Computed values

iridium platinum nickel silicide Ir2PtNiSi4 [Pm] by SevenNet-0 (machine-learned potential) => Hill-averaged shear modulus GH 39.22 GPa, modulus of elasticity (Hill average) 108.4 GPa
zinc silicon nitride [P3m1] by rVV10 (remark: doubtful: it includes the strain energy of another functional's geometry) => formation energy -0.51 eV/atom
titanium dibromide, nanosheet by DFT-PBEsol (remark: doubtful: the gap is so narrow that the bands may be inverted) => CBM effective mass 0.89 mₑ
ordered W0.5Mo0.5S2, nanosheet, on the lattice of WMoSe4 by DFT-PBEsol => VBM depth below vacuum 5.60 eV
PbHfNSb [P3m1] by DFT-PBEsol => cell volume per atom 23.3 Å³ per atom
strontium gold manganese arsenide SrAuMnAs2 [I-4m2] by DFT-PBEsol => a-axis length 4.150 Å, unit-cell parameter c 12.15 Å, ρ 7.766 g/cm^3, average nearest-neighbor distance 2.724 Å, d_min(Mn–first shell) 2.581 Å, distance from manganese to the furthest atom in its first coordination sphere 2.581 Å
rubidium lanthanum manganese oxide RbLaMnO3 [Imm2], at 2 GPa by DFT-PBEsol => average DOS within approximately ±0.2 eV of the Fermi level 0.169 states/eV per atom, electron spin polarization in an energy window around EF -37.87 %, maximum local spin moment 2.957 μB
B3NP2 [Imm2], +3% biaxial strain in the (100) plane, other dimensions held by DFT-PBEsol (remark: doubtful: the k-points may have missed a band edge, or a crossing of bands) => CBM effective mass 0.37 mₑ
HfZr2N3 [Immm], -1% biaxial strain in the (100) plane by DFT-PBEsol => average DOS within approximately ±0.2 eV of the Fermi level 0.313 states/eV per atom, elastic strain energy 4.108 meV/atom, average in-plane stress (tensile positive) -5.715 GPa
magnesium cobalt iridium oxide Mg2Co2Ir2O9 [P-3c1] by PBE+U => a-axis length 5.119 Å, unit-cell parameter c 13.96 Å
θ-Ni2Si [P63/mmc], at 5 GPa by GFN1-xTB (tight binding) => cell volume per atom 11.9 Å³ per atom [measured: Ni2Si (P63/mmc) at ambient pressure: volume = 10.22 Å³/atom (diffraction)]
osmium silver sulfide OsAgS3 [R3c], +1% biaxial strain in the (0001) plane by DFT-PBE => relative change in the (0001) interplanar spacing -1.810 %
hexagonal tungsten carbide, -3% biaxial strain in the (0001) plane by DFT (LDA) => average DOS within approximately ±0.2 eV of the Fermi level 0.132 states/eV per atom, elastic strain energy 59.63 meV/atom, average in-plane stress (tensile positive) -32.28 GPa
calcite-type gallium borate [R-3c] by DFT-PBE => cell volume per atom 8.9 Å³ per atom [measured: volume = 8.53 Å³/atom (100 K, diffraction)]
HfS2, sheet by DFT-PBEsol => hole effective mass mh* harmonically averaged over directions 0.242 mₑ
TaNiGe2 [I4/mmm] by SCAN => cell volume per atom 14.5 Å³ per atom
4H-silicon carbide, -0.8% biaxial strain in the (0001) plane by DFT-PBE => static relative permittivity 10.5 [measured: SiC (4H, P63mc): static permittivity = 10 (298 K, undoped)]
chromium boride Cr3B4 [Immm], +4.5% biaxial strain in the (100) plane by DFT-PBEsol => cell volume per atom 8.3 Å³ per atom [measured: unstrained Cr3B4 (Immm): volume = 8.20 Å³/atom (diffraction)]
magnesium zinc oxide Mg3Zn4O7 [Cm], Cm order with 52% unlike pairs by LAK (remark: doubtful: it includes the strain energy of another functional's geometry) => formation energy -2.28 eV/atom
H2MnO2 [C2/m] by rVV10 => net magnetization 0.00 μB/atom
SrZnF4 [P4/mmm] by DFT-PBEsol (remark: doubtful) => hole effective mass mh* harmonically averaged over directions 1.810 mₑ
hafnium germanate [Pmn21] by CHGNet 0.3.0 (machine-learned potential) (remark: without LO-TO splitting) => highest-frequency Γ mode without LO–TO splitting 758 cm^-1
Cr3Si-type trimolybdenum silicide, -1% biaxial strain in the (110) plane by DFT-PBEsol => cell volume per atom 14.2 Å³ per atom [measured: unstrained Mo3Si (Pm-3n): volume = 14.64 Å³/atom (diffraction)]
MgNiO2 [C2/m] by PET-OMat-S (machine-learned potential) => Hill-averaged shear modulus GH 98.28 GPa, modulus of elasticity (Hill average) 245.5 GPa